DFT results

When Nb3Hf2C2N3 [Imm2] is calculated with WC, the density of states within about 0.2 eV of the Fermi level is 0.412 states/eV per atom. When PdCuSn8 [C222] is calculated with DFT (PBE), the density of states within about 0.2 eV of the Fermi level is 0.426 states/eV per atom. We ran r2SCAN+rVV10 on Ta5WN3 [Cm] and found that its density of states within about 0.2 eV of the Fermi level is 0.424 states/eV per atom. When La2RuAlO6 [R-3] (-1.5% uniaxial strain along [0001]) is calculated with DFT (PBEsol), the density of states within about 0.2 eV of the Fermi level is 0.445 states/eV per atom, the spin polarisation near the Fermi level is -89.09 %, the largest spin moment on one atom is 0.545 μB, the energy relative to the unstrained cell is 1.540 meV/atom and the uniaxial stress, positive in tension is -2.841 GPa. When TiNbC2 [P-6m2] is calculated with DFT (PBE), the density of states within about 0.2 eV of the Fermi level is 0.662 states/eV per atom and the mean Fermi velocity is 2.819 10⁵ m/s. When NbCrGe [P-62m] (+3% uniaxial strain along [0001]) is calculated with DFT (PBE), the density of states within about 0.2 eV of the Fermi level is 0.604 states/eV per atom. When LaBi2TiO6 [P3m1] is calculated with LDA+U, the density of states within about 0.2 eV of the Fermi level is 0.431 states/eV per atom, the spin polarisation near the Fermi level is 75.38 % and the largest spin moment on one atom is 0.640 μB. When CuAuTe2 [R-3m] is calculated with LDA (VWN), the density of states within about 0.2 eV of the Fermi level is 0.483 states/eV per atom and the mean Fermi velocity is 8.565 10⁵ m/s. We ran DFT (PBE) on La2TiVS6 [Fm-3m] and found that its density of states within about 0.2 eV of the Fermi level is 0.427 states/eV per atom, its spin polarisation near the Fermi level is 24.83 % and its largest spin moment on one atom is 1.694 μB. We ran MS2 on Ti2VTa2C5 [R-3m] and found that its density of states within about 0.2 eV of the Fermi level is 0.328 states/eV per atom. When TiTaRuCo [Pmmm] is calculated with DFT (LDA), the density of states within about 0.2 eV of the Fermi level is 1.045 states/eV per atom, the mean Fermi velocity is 3.038 10⁵ m/s, the spin polarisation near the Fermi level is 2.77 % and the largest spin moment on one atom is 0.872 μB. When HgTe [Fm-3m] (on the lattice of SrTe) is calculated with DFT (PBE), the density of states within about 0.2 eV of the Fermi level is 0.853 states/eV per atom and the mean Fermi velocity is 5.550 10⁵ m/s. When InSbPAs [Pmm2] (on the lattice of InGaPAs) is calculated with DFT (PBE), the density of states within about 0.2 eV of the Fermi level is 0.483 states/eV per atom. We ran DFT (r2SCAN) on ordered HfSi0.5Ge0.5 [Pmmm] and found that its density of states within about 0.2 eV of the Fermi level is 0.391 states/eV per atom. When D022 HfAl3 is calculated with DFT (PBE), the density of states within about 0.2 eV of the Fermi level is 0.319 states/eV per atom, the mean Fermi velocity is 6.497 10⁵ m/s, the Drude plasma energy (mean over directions) is 4.813 eV, the Drude plasma energy (in the basal plane) is 4.916 eV, the Drude plasma energy (along c) is 4.601 eV and the resistivity times mean free path, ρλ (mean over directions) is 15.38 10⁻¹⁶ Ω m². When IrNi2Cu2Al5 [Cm] (+2% biaxial strain in the (001) plane, other dimensions held) is calculated with DFT (r2SCAN), the density of states within about 0.2 eV of the Fermi level is 0.352 states/eV per atom. When tetragonal SrNbO3 is calculated with DFT (PBEsol), the density of states within about 0.2 eV of the Fermi level is 0.239 states/eV per atom. We ran DFT (PBEsol) on TiVO4 [I-4m2] and found that its density of states within about 0.2 eV of the Fermi level is 0.542 states/eV per atom, its spin polarisation near the Fermi level is 92.81 % and its largest spin moment on one atom is 0.958 μB. We ran DFT (PBE) on A15 Ta3Au [Pm-3n] and found that its density of states within about 0.2 eV of the Fermi level is 1.482 states/eV per atom. We ran PBE+D3(BJ) on Si3C [R3m] and found that its density of states within about 0.2 eV of the Fermi level is 0.196 states/eV per atom and its mean Fermi velocity is 7.513 10⁵ m/s. We ran DFT (LDA) on V [Im-3m] and found that its density of states within about 0.2 eV of the Fermi level is 1.669 states/eV per atom, its mean Fermi velocity is 4.225 10⁵ m/s, its shear modulus (Hill average) is 24.84 GPa, its Young's modulus (Hill average) is 71.68 GPa, its elastic constant C11 is 313.5 GPa and its elastic constant C12 is 158.7 GPa. Experimentally, V (Im-3m) has a shear modulus of 48.1 GPa (ultrasonic), a Young's modulus of 128 GPa (bcc, 298 K), a C11 of 228 GPa (single crystal, 300 K) and a C12 of 119 GPa (single crystal, 300 K). When NbCrN2 [Pmm2] (+2.4% uniaxial strain along [001], other dimensions held) is calculated with DFT (r2SCAN), the density of states within about 0.2 eV of the Fermi level is 0.486 states/eV per atom and the mean Fermi velocity is 2.569 10⁵ m/s. We ran DFT (LDA) on NbWSe2Te2 [P3m1] (+3.6% uniaxial strain along [1-100]) and found that its density of states within about 0.2 eV of the Fermi level is 0.552 states/eV per atom. We ran DFT (PBE) on AgAu2Sn [F-43m] and found that its density of states within about 0.2 eV of the Fermi level is 0.276 states/eV per atom and its mean Fermi velocity is 9.330 10⁵ m/s. We ran rSCAN on PdHgPb4 [I422] and found that its density of states within about 0.2 eV of the Fermi level is 0.392 states/eV per atom. When SnTiMoSe6 [Cm] is calculated with rev-vdW-DF2 (remark: doubtful), the density of states within about 0.2 eV of the Fermi level is 0.447 states/eV per atom. When Au2AgSn2 [I41/amd] is calculated with DFT (PBEsol), the density of states within about 0.2 eV of the Fermi level is 0.349 states/eV per atom. When NbSiC2 [P63mc] (-1.6% uniaxial strain along [11-20]) is calculated with DFT (PBE), the density of states within about 0.2 eV of the Fermi level is 0.437 states/eV per atom, the energy relative to the unstrained cell is 3.141 meV/atom and the uniaxial stress, positive in tension is -5.022 GPa. When Ge2SiC [P3m1] (+1.5% biaxial strain in the (0001) plane) is calculated with DFT (r2SCAN) (remark: doubtful), the density of states within about 0.2 eV of the Fermi level is 0.095 states/eV per atom. We ran DFT (PBE) on Mn2PtNi5 [Pmmm] (+2% uniaxial strain along [100]) and found that its density of states within about 0.2 eV of the Fermi level is 1.049 states/eV per atom, its spin polarisation near the Fermi level is 11.85 % and its largest spin moment on one atom is 3.236 μB. We ran revPBE on nickeline (NiAs) (started as P63/mmc) and found that its density of states within about 0.2 eV of the Fermi level is 0.651 states/eV per atom. We ran r2SCAN+D3(BJ) on CaTl2Si2 [P4mm] (remark: doubtful) and found that its density of states within about 0.2 eV of the Fermi level is 0.213 states/eV per atom.